First-principles data

* Bi2SO6 (C2/c), (001) surface plane, 7.8 Å film: HISS ionization potential 7.5 eV
* Cs2SrMnBr6 (P-3m1): SOGGA magnetic moment 0.5 μB/atom
* Cs2ThIBr5 (I4mm): hybrid DFT (HSE06) calculated band gap 4.9 eV
* Hf2TiInN (P4/mmm), neutral nitrogen vacancy, 30-atom cell: DFT (PBEsol) mean outward shift of the defect site's first shell of neighbours -0.043 Å, largest shift of a host atom 0.098 Å
* monoclinic lanthanum tantalate, substitutional strontium on the lanthanum site, 1 in 4: DFT (r2SCAN) substitution energy 4.2 eV
* Sn3Ge5 (P-43m), substitutional carbon on the tin site, 16.7% C: DFT (r2SCAN) lattice constant a 5.846 Å, mean distance from the doped site to its 4 nearest neighbours 2.189 Å, change in volume per atom -8.390 %
* Hf4PdCu (P4/mmm), neutral palladium vacancy, 54-atom cell: DFT-LDA density of states within about 0.4 eV of the Fermi level 0.656 states/eV per atom
* TiNb3Ga2 (Cmmm), (010) surface plane, 13.0 Å film: vdW-DF2 work function 4.5 eV
* LiInPb2O6 (R3), substitutional tin on the indium site, 1 in 4: DFT (PBEsol) substitution energy -0.9 eV
* LaAu2GaSi (P4/nmm), neutral silicon vacancy, 40-atom cell: r2SCAN+SOC density of states within about 0.4 eV of the Fermi level 0.391 states/eV per atom
* SnPtS3Te (Cm), neutral tellurium-on-tin antisite defect (site 2 of 2), 24-atom cell: rVV10 density of states within about 0.4 eV of the Fermi level 0.222 states/eV per atom
* MnPt3Al2 (P4/mmm), substitutional gallium on the platinum site (next to 8 Al and 4 Pt), 1 in 12: mBEEF (remark: doubtful: it includes the strain energy of another functional's geometry) substitution energy 2.3 eV
* V6AuSi (Pm-3), neutral silicon-on-gold antisite defect, 32-atom cell, from the pure elements: DFT (r2SCAN) formation energy -1.9 eV
* BaSn2O3 (Pca2_1), substitutional arsenic on the oxygen site (site 2 of 3), 1 in 12: rMS-RPBEl (remark: doubtful: it includes the strain energy of another functional's geometry) substitution energy 3.8 eV
* ZrSe2 (P-6m2), sheet, 3 layers: rev-vdW-DF2 (remark: doubtful) electron affinity 5.8 eV [experiment: ZrSe2 (P-3m1): electron affinity 5.02 eV ((001) face, photoemission threshold minus known band gap)]
* MnIrCoAl (F-43m), (110) surface plane, 4.1 Å film: PBEsol+SOC density of states within about 0.2 eV of the Fermi level 1.196 states/eV per atom, largest spin moment on one atom 2.896 μB, largest orbital moment on one atom, in size 0.071 μB
* MnFe4 (R-3m), (0001) surface, 8.0 Å film: hybrid DFT (HSE06) density of states within about 0.2 eV of the Fermi level 0.414 states/eV per atom, spin polarisation near the Fermi level -34.46 %, largest spin moment on one atom 3.610 μB
* Co4PdNi (P3m1), (11-20) surface plane, 3.8 Å film: EAM (force field) surface energy 2.1 J/m2
* Y6As2SbBi3 (P-1): hybrid DFT (HSE06) density of states within about 0.4 eV of the Fermi level 0.110 states/eV per atom
* SnGe2SiO8 (Cmmm), neutral tin-on-germanium antisite defect, 24-atom cell, from the pure elements: DFT (r2SCAN) (remark: doubtful) formation energy 0.5 eV
* AgGaAl5 (P4/mmm), substitutional mercury on the gallium site, 1 in 4: DFT-LDA density of states within about 0.4 eV of the Fermi level 0.389 states/eV per atom
* Pt3Ni4Al7 (P4/mmm), Ga substituting for Al (site 4 of 4), 3.57% Ga: N12 density of states within about 0.4 eV of the Fermi level 0.385 states/eV per atom
* Ba2NbMoO6 (Fm-3m), substitutional scandium on the molybdenum site, 1 in 4: DFT (r2SCAN) (remark: doubtful: the smearing may have much effect on the result) net spin moment of the cell 8.867 μB
* Pt7ZnSi2 (I4/mmm), neutral Zn-on-Pt antisite (12-fold site), 30-atom cell, from the pure elements: DFT (r2SCAN) formation energy -0.6 eV
* SnSi5CGe5 (Cm): GFN1-xTB (tight binding) density of states within about 0.4 eV of the Fermi level 0.140 states/eV per atom
* W2As3 (C2/m), Zn substituting for W (8-fold site), 1 in 12: optB88-vdW density of states within about 0.4 eV of the Fermi level 0.414 states/eV per atom
* RhCo4Al5 (P4/mmm), Ir substituting for Rh, 1 in 4: DFT (PBEsol) substitution energy 0.3 eV
* InGaAl2Se6 (Cm): rev-vdW-DF2 formation energy -0.7 eV/atom
* CoTeI (C2/m), nanosheet, 2 layers: r2SCAN+rVV10 ionization potential 5.1 eV
* TiVInC (P63mc), (11-20) surface, 6.1 Å film: r2SCAN+rVV10 work function 3.7 eV
* Hf3TaFe4 (P4/mmm), neutral hafnium vacancy (site 2 of 2), 32-atom cell: DFT (r2SCAN) density of states within about 0.4 eV of the Fermi level 0.650 states/eV per atom, spin polarisation near the Fermi level 6.36 %, net spin moment of the cell 9.212 μB, largest spin moment on one atom 2.064 μB
* RhMn3Se8 (P-3m1): r2SCAN+rVV10 density of states within about 0.4 eV of the Fermi level 0.337 states/eV per atom, spin polarisation near the Fermi level 33.90 %, shear modulus (Hill average) 18.84 GPa, Young's modulus (Hill average) 49.46 GPa, elastic constant C11 101.6 GPa, elastic constant C12 39.93 GPa